Calculated properties

[DFT-r2SCAN] Al2As3In3N2 in R3m, rhombohedral: energy of formation = -0.28 eV/atom
[DFT-r2SCAN] Bi6WO12 in R-3: energy of formation = -1.54 eV/atom
[PET-OMat-S (machine-learned potential)] YNi4In in F-43m: energy of formation = -0.39 eV/atom
[DFT (LDA)] famatinite-type Cu3SbSe4: energy of formation = -0.16 eV/atom; vs measured: formation enthalpy -178.6 kJ/mol (powder, 298 K, EMF)
[PET-OMAD-S (machine-learned potential)] AlAs4BGaIn in Pm, monoclinic: energy of formation = -0.07 eV/atom
[DFT (LDA)] BaCd2Pb3S6 in C2/m, monoclinic (remark: doubtful: it includes the strain energy of another functional's geometry): energy of formation = -0.82 eV/atom
[DFT (LDA)] Ga2Al2NSb3 in Cm: energy of formation = -0.13 eV/atom
[DFT-PBEsol] AlO3Sb in R3m, rhombohedral: energy of formation = -2.13 eV/atom
[r2SCAN+D4] Cd2MgO4Zn in Amm2, orthorhombic (remark: doubtful: it includes the strain energy of another functional's geometry): energy of formation = -1.74 eV/atom
[DFT-HSE06] C4HfSi3 in R3m, rhombohedral: energy of formation = -0.13 eV/atom
[DFT (LDA)] MoRhZr2 in Fm-3m, cubic: energy of formation = -0.45 eV/atom
[rVV10] S3Sb4SeTe2 in R3m, rhombohedral: energy of formation = -0.24 eV/atom
[PET-MAD-S 1.6 (machine-learned potential)] Cl6GaTl in R-3, rhombohedral: energy of formation = -1.01 eV/atom
[r2SCAN+rVV10] Ba4BiOP in I4mm, tetragonal: energy of formation = -1.72 eV/atom
[MACE-MPA-0 (machine-learned potential)] AgB2LiTe4 in I-4, tetragonal (remark: doubtful: it relaxed to a cell whose proportions differ from the given one's by over 8%): energy of formation = 0.04 eV/atom
[vdW-DF3-opt1] HgPbSn2Te4 in P2/m, monoclinic: energy of formation = -0.24 eV/atom